First-principles data

With Boltzmann equation in r²SCAN, we obtain for B1 AlN (temperature: 300, grain: 20) a mean lattice thermal conductivity at 300 K by the Boltzmann equation in r2SCAN of 75.33 W/(m K), a lattice thermal conductivity in its worst direction at 300 K by the Boltzmann equation in r2SCAN of 75.33 W/(m K), a ratio of the best direction's lattice thermal conductivity to the worst's at 300 K by the Boltzmann equation in r2SCAN of 1.00, a mean width of the phonons, as a share of their frequency, at 300 K by the Boltzmann equation in r2SCAN of 0.80 %, a share of the lattice thermal conductivity that is tunnelling between modes at 300 K by the Boltzmann equation in r2SCAN of 1.00 % and a mean lattice thermal conductivity in r2SCAN at 300 K in grains of 20 nm of 22.8 W/(m K). In experiments on AlN (P63mc), the thermal conductivity is 285 W/(m K) (295 K). Calculations on CuZnAuSiTe4 (I-4) (temperature: 300) with Boltzmann equation in r²SCAN+rVV10 yield a mean lattice thermal conductivity at 300 K by the Boltzmann equation in r2SCAN of 1.57 W/(m K), a lattice thermal conductivity in its worst direction at 300 K by the Boltzmann equation in r2SCAN of 1.29 W/(m K), a ratio of the best direction's lattice thermal conductivity to the worst's at 300 K by the Boltzmann equation in r2SCAN of 1.32, a mean width of the phonons, as a share of their frequency, at 300 K by the Boltzmann equation in r2SCAN of 3.67 % and a share of the lattice thermal conductivity that is tunnelling between modes at 300 K by the Boltzmann equation in r2SCAN of 6.44 %. With Boltzmann equation in r²SCAN, we obtain for tetragonal Cu2FeInSe4 (P-4m2, tetragonal) (temperature: 300) (remark: without scattering by spins) a mean lattice thermal conductivity at 300 K by the Boltzmann equation in r2SCAN of 6.36 W/(m K), a lattice thermal conductivity in its worst direction at 300 K by the Boltzmann equation in r2SCAN of 5.15 W/(m K) and a ratio of the best direction's lattice thermal conductivity to the worst's at 300 K by the Boltzmann equation in r2SCAN of 1.35. Calculations on GaAl3N4 (R3m) (temperature: 300, grain: 20) with Boltzmann equation in r²SCAN yield a mean lattice thermal conductivity at 300 K by the Boltzmann equation in r2SCAN of 137.22 W/(m K), a lattice thermal conductivity in its worst direction at 300 K by the Boltzmann equation in r2SCAN of 75.39 W/(m K), a ratio of the best direction's lattice thermal conductivity to the worst's at 300 K by the Boltzmann equation in r2SCAN of 2.23, a mean width of the phonons, as a share of their frequency, at 300 K by the Boltzmann equation in r2SCAN of 0.22 %, a share of the lattice thermal conductivity that is tunnelling between modes at 300 K by the Boltzmann equation in r2SCAN of 1.07 % and a mean lattice thermal conductivity in r2SCAN at 300 K in grains of 20 nm of 21.0 W/(m K). Calculations on hexagonal Sr3BiN (P63/mmc, hexagonal) (temperature: 300) with Boltzmann equation in r²SCAN+rVV10 yield a mean lattice thermal conductivity at 300 K by the Boltzmann equation in r2SCAN of 1.50 W/(m K), a lattice thermal conductivity in its worst direction at 300 K by the Boltzmann equation in r2SCAN of 1.45 W/(m K), a ratio of the best direction's lattice thermal conductivity to the worst's at 300 K by the Boltzmann equation in r2SCAN of 1.11, a mean width of the phonons, as a share of their frequency, at 300 K by the Boltzmann equation in r2SCAN of 2.66 % and a share of the lattice thermal conductivity that is tunnelling between modes at 300 K by the Boltzmann equation in r2SCAN of 13.82 %. With Boltzmann equation in r²SCAN+rVV10, we obtain for tetragonal MgSnSb2 (I-42d, tetragonal) (temperature: 300) a mean lattice thermal conductivity at 300 K by the Boltzmann equation in r2SCAN of 7.91 W/(m K), a lattice thermal conductivity in its worst direction at 300 K by the Boltzmann equation in r2SCAN of 7.87 W/(m K), a ratio of the best direction's lattice thermal conductivity to the worst's at 300 K by the Boltzmann equation in r2SCAN of 1.02, a mean width of the phonons, as a share of their frequency, at 300 K by the Boltzmann equation in r2SCAN of 0.93 % and a share of the lattice thermal conductivity that is tunnelling between modes at 300 K by the Boltzmann equation in r2SCAN of 0.97 %. With Boltzmann equation in r²SCAN, we obtain for schafarzikite-type ZnSb2O4 (temperature: 300) a mean lattice thermal conductivity at 300 K by the Boltzmann equation in r2SCAN of 1.96 W/(m K), a lattice thermal conductivity in its worst direction at 300 K by the Boltzmann equation in r2SCAN of 1.55 W/(m K), a ratio of the best direction's lattice thermal conductivity to the worst's at 300 K by the Boltzmann equation in r2SCAN of 1.78, a mean width of the phonons, as a share of their frequency, at 300 K by the Boltzmann equation in r2SCAN of 3.30 % and a share of the lattice thermal conductivity that is tunnelling between modes at 300 K by the Boltzmann equation in r2SCAN of 19.00 %. With Boltzmann equation in r²SCAN+rVV10, we obtain for tetragonal KTlIn2Te4 (I422, tetragonal) (temperature: 300) a mean lattice thermal conductivity at 300 K by the Boltzmann equation in r2SCAN of 0.63 W/(m K), a lattice thermal conductivity in its worst direction at 300 K by the Boltzmann equation in r2SCAN of 0.37 W/(m K), a ratio of the best direction's lattice thermal conductivity to the worst's at 300 K by the Boltzmann equation in r2SCAN of 3.07, a mean width of the phonons, as a share of their frequency, at 300 K by the Boltzmann equation in r2SCAN of 3.97 % and a share of the lattice thermal conductivity that is tunnelling between modes at 300 K by the Boltzmann equation in r2SCAN of 11.09 %. Calculations on tetragonal Li3TaTe4 (I-42m, tetragonal) (temperature: 300) with Boltzmann equation in r²SCAN yield a mean lattice thermal conductivity at 300 K by the Boltzmann equation in r2SCAN of 1.14 W/(m K), a lattice thermal conductivity in its worst direction at 300 K by the Boltzmann equation in r2SCAN of 1.07 W/(m K), a ratio of the best direction's lattice thermal conductivity to the worst's at 300 K by the Boltzmann equation in r2SCAN of 1.11, a mean width of the phonons, as a share of their frequency, in r2SCAN at 300 K of 5.3 % and a share of the lattice thermal conductivity that is tunnelling between modes at 300 K by the Boltzmann equation in r2SCAN of 8.73 %. Calculations on orthorhombic Sn2GeTe3 (Cmc21, orthorhombic) (temperature: 300) with Boltzmann equation in r²SCAN+rVV10 yield a mean lattice thermal conductivity at 300 K by the Boltzmann equation in r2SCAN of 1.08 W/(m K), a lattice thermal conductivity in its worst direction at 300 K by the Boltzmann equation in r2SCAN of 0.52 W/(m K), a ratio of the best direction's lattice thermal conductivity to the worst's at 300 K by the Boltzmann equation in r2SCAN of 3.02, a mean width of the phonons, as a share of their frequency, at 300 K by the Boltzmann equation in r2SCAN of 1.86 % and a share of the lattice thermal conductivity that is tunnelling between modes at 300 K by the Boltzmann equation in r2SCAN of 9.61 %. Calculations on tetragonal Si2CS2 (I-4m2, tetragonal) (temperature: 300) with Boltzmann equation in r²SCAN+rVV10 yield a mean lattice thermal conductivity at 300 K by the Boltzmann equation in r2SCAN of 98.25 W/(m K), a mean width of the phonons, as a share of their frequency, in r2SCAN with dispersion forces at 300 K of 0.3 % and a share of the lattice thermal conductivity that is tunnelling between modes at 300 K by the Boltzmann equation in r2SCAN of 0.12 %. With Boltzmann equation in r²SCAN+rVV10, we obtain for Hg2GeTe4 (I-4) (temperature: 300) a mean lattice thermal conductivity at 300 K by the Boltzmann equation in r2SCAN of 1.09 W/(m K), a lattice thermal conductivity in its worst direction at 300 K by the Boltzmann equation in r2SCAN of 0.78 W/(m K), a ratio of the best direction's lattice thermal conductivity to the worst's at 300 K by the Boltzmann equation in r2SCAN of 1.59, a mean width of the phonons, as a share of their frequency, at 300 K by the Boltzmann equation in r2SCAN of 2.73 % and a share of the lattice thermal conductivity that is tunnelling between modes at 300 K by the Boltzmann equation in r2SCAN of 5.10 %. When it is measured, the thermal conductivity is 1 W/(m K) (polycrystal, 323 K, less the electrons' part). With Boltzmann equation in r²SCAN, we obtain for LiNbO2 (P63/mmc) (temperature: 300, grain: 20) a mean lattice thermal conductivity at 300 K by the Boltzmann equation in r2SCAN of 20.15 W/(m K), a lattice thermal conductivity in its worst direction at 300 K by the Boltzmann equation in r2SCAN of 5.45 W/(m K), a ratio of the best direction's lattice thermal conductivity to the worst's at 300 K by the Boltzmann equation in r2SCAN of 5.05, a mean width of the phonons, as a share of their frequency, at 300 K by the Boltzmann equation in r2SCAN of 1.60 %, a share of the lattice thermal conductivity that is tunnelling between modes at 300 K by the Boltzmann equation in r2SCAN of 0.79 % and a mean lattice thermal conductivity in r2SCAN at 300 K in grains of 20 nm of 9.6 W/(m K). With Boltzmann equation in r²SCAN+rVV10, we obtain for chalcopyrite MgSnAs2 (I-42d) (temperature: 300) a mean lattice thermal conductivity at 300 K by the Boltzmann equation in r2SCAN of 13.00 W/(m K), a lattice thermal conductivity in its worst direction at 300 K by the Boltzmann equation in r2SCAN of 12.82 W/(m K), a ratio of the best direction's lattice thermal conductivity to the worst's at 300 K by the Boltzmann equation in r2SCAN of 1.04, a mean width of the phonons, as a share of their frequency, at 300 K by the Boltzmann equation in r2SCAN of 0.76 % and a share of the lattice thermal conductivity that is tunnelling between modes at 300 K by the Boltzmann equation in r2SCAN of 0.95 %. With Boltzmann equation in r²SCAN+rVV10, we obtain for tetragonal Ag2Sn2Ge3P6 (I-42m, tetragonal) (temperature: 300) (remark: without scattering by electrons) a mean lattice thermal conductivity at 300 K by the Boltzmann equation in r2SCAN of 1.60 W/(m K), a lattice thermal conductivity in its worst direction at 300 K by the Boltzmann equation in r2SCAN of 1.54 W/(m K) and a ratio of the best direction's lattice thermal conductivity to the worst's at 300 K by the Boltzmann equation in r2SCAN of 1.10. With Boltzmann equation in r²SCAN+rVV10, we obtain for NaAlTe3 (Pnma) (temperature: 300) a mean lattice thermal conductivity at 300 K by the Boltzmann equation in r2SCAN of 1.17 W/(m K), a lattice thermal conductivity in its worst direction at 300 K by the Boltzmann equation in r2SCAN of 0.70 W/(m K), a ratio of the best direction's lattice thermal conductivity to the worst's at 300 K by the Boltzmann equation in r2SCAN of 2.27, a mean width of the phonons, as a share of their frequency, at 300 K by the Boltzmann equation in r2SCAN of 3.46 % and a share of the lattice thermal conductivity that is tunnelling between modes at 300 K by the Boltzmann equation in r2SCAN of 8.48 %. Calculations on chalcopyrite ZnGeN2 (temperature: 300) with Boltzmann equation in r²SCAN yield a mean lattice thermal conductivity at 300 K by the Boltzmann equation in r2SCAN of 64.13 W/(m K), a lattice thermal conductivity in r2SCAN at 300 K in the worst direction of 61.5 W/(m K), a ratio of the best direction's lattice thermal conductivity to the worst's at 300 K by the Boltzmann equation in r2SCAN of 1.13, a mean width of the phonons, as a share of their frequency, at 300 K by the Boltzmann equation in r2SCAN of 0.65 % and a share of the lattice thermal conductivity that is tunnelling between modes at 300 K by the Boltzmann equation in r2SCAN of 0.51 %. With Boltzmann equation in r²SCAN, we obtain for monoclinic YScTe2Se2 (P21/c, monoclinic) (temperature: 300) a mean lattice thermal conductivity at 300 K by the Boltzmann equation in r2SCAN of 1.03 W/(m K), a lattice thermal conductivity in its worst direction at 300 K by the Boltzmann equation in r2SCAN of 0.71 W/(m K), a ratio of the best direction's lattice thermal conductivity to the worst's at 300 K by the Boltzmann equation in r2SCAN of 1.88, a mean width of the phonons, as a share of their frequency, at 300 K by the Boltzmann equation in r2SCAN of 3.22 % and a share of the lattice thermal conductivity that is tunnelling between modes at 300 K by the Boltzmann equation in r2SCAN of 19.18 %. Calculations on Al2Si2O7 (C2/c) (temperature: 300) with Boltzmann equation in r²SCAN yield a mean lattice thermal conductivity at 300 K by the Boltzmann equation in r2SCAN of 21.74 W/(m K), a lattice thermal conductivity in r2SCAN at 300 K in the worst direction of 20.1 W/(m K), a ratio of the best direction's lattice thermal conductivity to the worst's at 300 K by the Boltzmann equation in r2SCAN of 1.20, a mean width of the phonons, as a share of their frequency, at 300 K by the Boltzmann equation in r2SCAN of 0.74 % and a share of the lattice thermal conductivity that is tunnelling between modes at 300 K by the Boltzmann equation in r2SCAN of 2.51 %. Calculations on rhombohedral AuScO2 (R-3m, rhombohedral) (temperature: 300) with Boltzmann equation in r²SCAN yield a mean lattice thermal conductivity at 300 K by the Boltzmann equation in r2SCAN of 17.83 W/(m K), a lattice thermal conductivity in its worst direction at 300 K by the Boltzmann equation in r2SCAN of 15.53 W/(m K), a ratio of the best direction's lattice thermal conductivity to the worst's at 300 K by the Boltzmann equation in r2SCAN of 1.44, a mean width of the phonons, as a share of their frequency, at 300 K by the Boltzmann equation in r2SCAN of 1.61 % and a share of the lattice thermal conductivity that is tunnelling between modes at 300 K by the Boltzmann equation in r2SCAN of 0.81 %. Calculations on spinel MgRh2O4 (temperature: 300) with Boltzmann equation in r²SCAN yield a mean lattice thermal conductivity at 300 K by the Boltzmann equation in r2SCAN of 55.97 W/(m K), a lattice thermal conductivity in its worst direction at 300 K by the Boltzmann equation in r2SCAN of 55.97 W/(m K), a ratio of the best direction's lattice thermal conductivity to the worst's at 300 K by the Boltzmann equation in r2SCAN of 1.00, a mean width of the phonons, as a share of their frequency, at 300 K by the Boltzmann equation in r2SCAN of 0.46 % and a share of the lattice thermal conductivity that is tunnelling between modes at 300 K by the Boltzmann equation in r2SCAN of 0.70 %. Calculations on rhombohedral MgNiO3 (R-3, rhombohedral) (temperature: 300) with Boltzmann equation in r²SCAN yield a mean lattice thermal conductivity at 300 K by the Boltzmann equation in r2SCAN of 24.45 W/(m K), a lattice thermal conductivity in its worst direction at 300 K by the Boltzmann equation in r2SCAN of 18.63 W/(m K), a ratio of the best direction's lattice thermal conductivity to the worst's at 300 K by the Boltzmann equation in r2SCAN of 1.47, a mean width of the phonons, as a share of their frequency, at 300 K by the Boltzmann equation in r2SCAN of 0.72 % and a share of the lattice thermal conductivity that is tunnelling between modes at 300 K by the Boltzmann equation in r2SCAN of 1.07 %. With Boltzmann equation in r²SCAN, we obtain for AlB3N4 (P-43m) (temperature: 300) a mean lattice thermal conductivity at 300 K by the Boltzmann equation in r2SCAN of 127.16 W/(m K), a lattice thermal conductivity in r2SCAN at 300 K in the worst direction of 127 W/(m K), a ratio of the best direction's lattice thermal conductivity to the worst's at 300 K by the Boltzmann equation in r2SCAN of 1.00, a mean width of the phonons, as a share of their frequency, at 300 K by the Boltzmann equation in r2SCAN of 0.25 % and a share of the lattice thermal conductivity that is tunnelling between modes at 300 K by the Boltzmann equation in r2SCAN of 0.37 %. Calculations on ScSbS3 (Pnma) (temperature: 300) with Boltzmann equation in r²SCAN+rVV10 yield a mean lattice thermal conductivity at 300 K by the Boltzmann equation in r2SCAN of 4.09 W/(m K), a lattice thermal conductivity in r2SCAN with dispersion forces at 300 K in the worst direction of 1.57 W/(m K), a ratio of the lattice thermal conductivity in r2SCAN with dispersion forces at 300 K in the best direction to that in the worst of 5, a mean width of the phonons, as a share of their frequency, in r2SCAN with dispersion forces at 300 K of 1.6 % and a share of the lattice thermal conductivity that is tunnelling between modes at 300 K by the Boltzmann equation in r2SCAN of 4.62 %.